We ran DFT (PBE) on Hf3Cr2Ga3 intermetallic (P6_3/mcm) and found that its magnetic moment is 0.00 μB/atom.
When the gadolinium tantalum oxide GdTaO4 (P2/c) (+4.5% isotropic strain within the (100) plane) is calculated with DFT (PBEsol), the largest spin moment on one atom is 6.786 μB, the energy relative to the unstrained cell is 35.62 meV/atom and the mean in-plane stress, positive in tension is 9.371 GPa.
We ran DFT (PBEsol) on MgMnZnN3 (Cc) (+2.4% biaxial strain in the (100) plane) and found that its magnetic moment is 0.33 μB/atom.
When AuIn2Sn2 intermetallic (C2/c) (under uniaxial strain of +2.4% in the [001] direction) is calculated with PET-OMat-S (machine-learned potential), the volume is 26.1 Å³/atom.
We ran DFT (PBEsol) on a sheet of LiO4Br and found that its electron affinity is 4.94 eV.
When the cadmium mercury telluride CdHg5Te6 (P31m) (strained +2.25% in shear between [1-100] and [0001]) is calculated with LAK, the energy relative to the unstrained cell is 0.568 meV/atom and the shear stress is 0.228 GPa.
When the scandium indium gallium sulfide Sc2InGaS6 (Cm) (+2% isotropic strain within the (001) plane) is calculated with GW (G0W0 from PBE), the theoretical band gap is 2.54 eV.
When a free-standing 2D crystal of niobium selenide NbSe2 (+0.5% equibiaxial in-plane strain) is calculated with GFN1-xTB (tight binding) (remark: without LO-TO splitting), the highest zone-center phonon is 262 cm-1.
When SnSiO4 (I4_1md) (+2.4% isotropic strain within the (001) plane) is calculated with DFT (r2SCAN), the electron effective mass is 0.29 m_e.
When NaCl-type NaBr is calculated with r²SCAN+D3(BJ)-ATM, the volume is 25.7 Å³/atom. As measured, it has a volume of 26.65 Å³/atom (305 K, diffraction).
We ran DFT (PBEsol) on FeCo4 intermetallic (I4/mmm) (under uniaxial strain of -2% in the [100] direction) and found that its volume is 10.4 Å³/atom.
We ran SevenNet-l3i5 (machine-learned potential) on NaLiTa2O6 (R32) and found that its bulk modulus is 134 GPa.